DFT results

r²SCANh run on portlandite (Ca(OH)2) finished: C33 = 43.5 GPa, C44 = 12.3 GPa, C66 = 37.5 GPa; vs experiment: C33 = 33.6 GPa (single crystal, Brillouin scattering), C44 = 12 GPa (single crystal, Brillouin scattering), C66 = 35 GPa (portlandite, single crystal, Brillouin spectroscopy)